Simulation summary

Within PBE, a neutral Si vacancy defect (site 3 of 4) in Ge3Si7 (C2, monoclinic) (40-atom cell) is found to have a mean outward displacement of first-shell atoms from the defect site of -0.232 Å and a largest atomic shift in the host crystal of 0.327 Å.

Within PBEsol, Se incorporated on the As sublattice (next to 2 Cd and 2 Sb) in Cd2SbTaAs4 (Pmm2, orthorhombic) (1 in 16) is found to have a ΔV/V (per-atom volumes) of -2.000 %.

Within PBE+D3(BJ), Be incorporated on the Ga sublattice in InGa4As5 (I-4, tetragonal) (8.33% Be) is found to have a calculated largest eigenvalue gap in the neighborhood of the Fermi level of 0.545 eV and a calculated energy separation between the highest filled and lowest empty states of 0.000 eV. When Ga0.8In0.2As (alloy, F-43m) is measured, the band gap is 1.13 eV (film, 300 K, direct; epitaxial single crystal on (100) GaAs, n = 1e17-1e18 cm-3, electroreflectance).

The neutral Cu self-interstitial in KCu3O2 (R-3m, rhombohedral) (24-atom cell, from the pure elements) was studied in PBEsol, where its E_f equals 1.12 eV.

Within PBE, Ta incorporated on the Nb sublattice in WC-type niobium nitride (P-6m2, hexagonal) (1 in 18) is found to have a substitution energy of -0.01 eV.

A (110) slab of monoclinic indium germanate (10.6 Å film) was studied in HSE06@PBE, where its IP equals 8.80 eV.

Within HSEsol, Pb2Bi2Fe2ZrTiO12 (C2, monoclinic) (remark: not the ground state) is found to have a net magnetization of 0.50 μB/atom.

Within PBEsol, a (001)-oriented film of hafnium carbide (about 12 Å thick, with Zr for the outermost Hf) is found to have a DOS within ~0.2 eV of EF of 0.158 states/eV per atom.

Within LDA, InAl3As4 (I4/mmm, tetragonal) is found to have a DOS within ~0.2 eV of EF of 0.490 states/eV per atom.

Within PBE, Hf2Ta3CN4 (Cm) is found to have an average volume per atom of 11.4 Å^3/atom.

Within PBEsol, GeSi2 (P-1) is found to have an a of 3.894 Å, a b lattice parameter of 5.504 Å, a c of 6.738 Å, a ρ of 3.420 g/cm3, a mean distance to the closest neighbouring atom of 2.364 Å and an average bond length from Ge to its 4 closest atoms of 2.411 Å.

Within PBEsol, a (001) slab of ramsdellite manganese dioxide (Pnma, orthorhombic) (9.3 Å film) (remark: not the ground state) is found to have a mean distance to the closest neighbouring atom of 1.847 Å, a z_max − z_min of the slab's atomic positions of 8.903 Å and a shortest interatomic distance d_min of 1.766 Å.

A (100) slab of HfNi2Si2 (I4/mmm, tetragonal) (7.5 Å film) was studied in PBE, where its mean distance to the closest neighbouring atom equals 2.360 Å, its z_max − z_min of the slab's atomic positions equals 6.074 Å and its shortest interatomic distance d_min equals 2.234 Å.

The (11-20) surface of CuInTe2 (P3m1) (4.4 Å film) was studied in HSE06, where its calculated Eg^dir equals 1.909 eV. Experiment gives bulk CuInTe2 (I-42d) a band gap of 1.0 eV.

A neutral Ti vacancy defect in PbCaTi2O6 (Pmm2, orthorhombic) (30-atom cell) was studied in PBE, where its calculated energy separation between the highest filled and lowest empty states equals 1.151 eV.

A sheet of WMoS3Se (Pm) (1 layer) was studied in PBE+rVV10L (remark: doubtful), where its IP equals 5.84 eV.

The (001) surface of rock-salt PbTe (Fm-3m) (12.9 Å film) was studied in HSE06@PBE, where its IP equals 4.81 eV. As measured, PbTe (Fm-3m) has an ionisation energy of 5 eV (sum of gap and electron affinity).

Within PET-OMat-S (machine-learned potential), a (11-20) slab of GeSi3 (R3m, rhombohedral) (7.8 Å film, hydrogen-capped) is found to have a surface energy referenced to the bulk and molecular H2 of 0.113 J/m^2.

NbWMo2 (Cmmm, orthorhombic) was studied in PBE, where its DOS within ~0.2 eV of EF equals 0.446 states/eV per atom and its average electron speed at the Fermi level equals 7.513 10⁵ m/s.

Within LDA, BaAgAs (P63/mmc) is found to have an E_form of -0.83 eV atom⁻¹.

Within LDA, a sheet of VSnS2Se2 (Pm) (2 layers) (remark: doubtful: differences from other cells or methods may come from unequal k-meshes, smearings or other settings) is found to have a net magnetization of 0.08 μB/atom.

Within PBE, cubic barium fluoride is found to have a calculated Eg^dir of 6.723 eV. In the lab, BaF2 (Fm-3m) shows a smallest direct gap of 11.0 eV (far-UV reflectance).

A (10-10) slab of Pb2SnSeTe2 (P-3m1, trigonal) (15.7 Å film) was studied in r2SCAN+rVV10, where its calculated bandgap energy equals 0.63 eV.

cubic CoSe2 (Pa-3) was studied in PBEsol, where its DOS within ~0.4 eV of EF equals 0.668 states/eV per atom, its spin polarization P close to the Fermi level equals 5.73 % and its maximum atom-resolved spin moment equals 0.498 μ_B.

Within PBEsol, a (0001) slab of hcp lanthanum (6.0 Å film) is found to have a work function of 3.39 eV. When La (phase not stated) is measured, the work function is 3.3 eV (thermionic).

Within PBEsol, a (101)-oriented film of cupric oxide (about 8 Å thick, with S for the outermost O) is found to have a mean distance to the closest neighbouring atom of 1.942 Å, a thickness excluding van der Waals radii of 7.495 Å and a shortest interatomic distance between a substituted site and the remainder of the film of 2.115 Å.

Within HSEsol, HfPdSi (Pnma) is found to have a calculated energy separation between the highest filled and lowest empty states of 0.000 eV.

Within PBE, Br substituting for S (6-fold site) in a sheet of GeBi2S2Te2 (1 in 8) (remark: doubtful) is found to have a work function of 4.73 eV.

Bi3SbS3Te3 (Pm) was studied in GLLB-SC, where its calculated bandgap energy equals 0.63 eV.

Ta incorporated on the Mo sublattice in NbMoSe4 (P-6m2, hexagonal) (1 in 4) was studied in PBE, where its DOS within ~0.4 eV of EF equals 0.502 states/eV per atom.

Within PBE, the (001) surface of rock-salt TiN (Fm-3m) (4.3 Å film) is found to have a work function of 2.59 eV. In experiments on TiN (Fm-3m), the work function is 4.7 eV.

Within PBE+D3(BJ), a 2D form of MoReSe4 (Cm, monoclinic) (1 layer) is found to have a work function of 4.31 eV.